DFT results

## Na4MgAlAs3 (#14)
r2SCAN results
V/N: 21.7 A^3/atom

## MgHfB4 (P6/mmm)
r2SCAN results
phonon-limited resistivity along the most conductive direction at room temperature: 6.40 μΩ·cm
resistivity anisotropy ρ_max/ρ_min: 1.21
ρ_ph(77 K) from Ziman's formula with r2SCAN: 0.46 μΩ·cm
temperature coefficient of the phonon-limited resistivity at room temperature in r2SCAN: 0.549 % per K
Drude relaxation time at room temperature (r2SCAN): 28.4 fs
Drude plasma frequency calculated with r2SCAN: 4.88 eV

## ordered InAs0.25P0.75 (#121), (1 0 2) surface plane
r2SCAN+rVV10 results
ionisation energy: 5.33 eV

## Cu2BeGeS4 (#121)
AMSET without the carriers' screening of phonons (r2SCAN's bands fitted to HSE06's, with spin-orbit coupling) results
ratio of POP to total scattering rate for holes in the pristine crystal at T = 900 K: 96 %
best-to-worst-axis S²σ ratio at 900 K from AMSET, at the hole concentration that maximises the best-axis S²σ: 1.6
AMSET best-axis power factor S²σ at optimal hole doping at 900 K: 25.9 μW/(cm K²)
electrical conductivity σ computed with AMSET for 10¹⁹ cm⁻³ hole doping at 900 K: 20 S/cm
μ_p from AMSET at 900 K and 10¹⁹ holes/cm³: 13 cm²/(V s)

## CuAu-type In0.5Ga0.5P
HSE06 results
computed E_g (direct): 1.75 eV
computed energy gap including spin-orbit interaction: 1.72 eV
mass density: 4.46 g/cm3
ΔE vs. competing phases: 28 meV per atom
lab value: In0.5Ga0.5P (alloy, F-43m): band gap 1.98 eV, band gap 1.85 eV (direct)

## uvarovite (Ca3Cr2Si3O12)
r2SCAN results
maximum atomic magnetic moment μ_max: 2.44 μB
magnetization: 0.00 T
lowest energy among non-FM spin configurations, referenced to FM: -2 meV per magnetic atom

## TbNiC2 (#38)
r2SCAN results
mass density: 8.24 g/cm3
ΔE vs. competing phases: -73 meV per atom
Fermi-level density of states: 0.28 per eV per atom

## LiSn2N3 (Cmc21)
G0W0 from r2SCAN (with r2SCAN's spin-orbit coupling added) results
computed smallest direct gap from G0W0 with spin-orbit coupling: 2.10 eV
computed difference between the direct and fundamental band gaps (G0W0+SOC): 0.00 eV

## LaPt2O4 (#88)
r2SCAN results
magnetization M: 0.00 μB per atom

## Ba2OsIr3B4 (#115)
r2SCAN results
magnetization M: 0.00 μB per atom

## Tb2MgGe2H (P4/mbm)
PBEsol results
remark: 4f moments left out
magnetization M: 0.00 μB per atom

## BaMg2Sb2 (#164), temperature: 300, bands: hse06, carriers: electrons, doping: 19
strained cells' stresses (r2SCAN) results
longitudinal elastic constant c_l (input to AMSET): 76 GPa

## Nb12Sn3Bi (#202)
r2SCAN results
mass density: 9.27 g/cm3
ΔE vs. competing phases: 0 meV per atom
cohesive energy: 5.76 eV atom⁻¹
Fermi-level density of states: 1.41 per eV per atom

## Rb3BaBi4O12 (#123)
G0W0 from r2SCAN results
quasiparticle band narrowing at the Fermi energy (G₀W₀ on top of r²SCAN): -27 %
occupied quasiparticle bandwidth from one-shot GW on r2SCAN: 12.51 eV
G0W0 quasiparticle weight at the Fermi level (r2SCAN starting point): 0.62

## Ba3Zn2Ga4 (#65), spin-orbit: if heavy
r2SCAN results
ω_log (r2SCAN, with any SOC correction): 10.0 meV
intrinsic London penetration depth from r²SCAN, with any correction for spin-orbit coupling: 77 nm
ξ_clean (r²SCAN, incl. spin-orbit coupling correction, if any): 186 nm
relative spread of the superconducting gap over the Fermi surface (r2SCAN, with any SOC correction): 67 %
λ⟨ω²⟩ (r2SCAN, with any SOC correction): 92 meV²

## 3R-MoS2 (R3m)
HSE06+D3 results
computed E_gap: 1.24 eV

## WC-type CrC
r2SCAN results
shear modulus: 256 GPa
modulus of elasticity in tension: 622 GPa

## TlInS2 (#194)
HSE06 results
computed E_g (direct): 1.92 eV
lab value: TlInS2 (layered, C2/c): smallest direct gap 2.58 eV (10 K, absorption and reflection spectroscopy)

## LiAlSi2C3 (Cmc21)
DD-r2SCANH results
DD-r²SCANH direct–fundamental gap difference E_g,dir − E_g: 0.00 eV

## Zn12GaAl3Sb8Te10 (#4), (1 0 0) surface plane
r2SCAN+rVV10 results
γ_surf: 0.56 J/m²

## Li2CrTi9N12 (#65)
r2SCAN results
incompressibility: 256 GPa

## RuRh3In4 (#229)
r2SCAN+rVV10 results
ΔH_f: -0.44 eV atom⁻¹

## Hf3ZrNb2Al2 (Pmmm)
r2SCAN results
shear modulus: 58 GPa
modulus of elasticity in tension: 151 GPa

## LuAuSi (#216)
HSE06 results
computed E_gap: 0.43 eV

## Na3HTe (Pm-3m)
r2SCAN results
magnetization M: 0.00 μB per atom

## GeO2 (#61)
HSEsol results
computed E_gap: 4.41 eV
lab value: GeO2 (rutile, P42/mnm): band gap 4.6 eV (single crystal, spectroscopic ellipsometry)

## Zr3S2 (#194), (20-21) surface plane
r2SCAN results
γ_surf: 1.72 J/m²

## NiPtS2Br2 (#164)
r2SCAN+rVV10 results
ΔH_f: -0.56 eV atom⁻¹

## MgTaN2 (#194), nonmagnetic calculation
r2SCAN results
mass density: 9.41 g/cm3
cohesive energy: 6.08 eV atom⁻¹
Fermi-level density of states: 0.53 per eV per atom

## Mg(OH)Br (P-3m1)
r2SCAN+rVV10 results
shear modulus: 19 GPa
modulus of elasticity in tension: 48 GPa

## BSF (P63mc)
r2SCAN+rVV10 results
mass density: 2.52 g/cm3
ΔE vs. competing phases: -9 meV per atom
cohesive energy: 5.04 eV atom⁻¹

## Ca2ZrN2 (R-3m)
r2SCAN+rVV10 results
shear modulus: 28 GPa
modulus of elasticity in tension: 76 GPa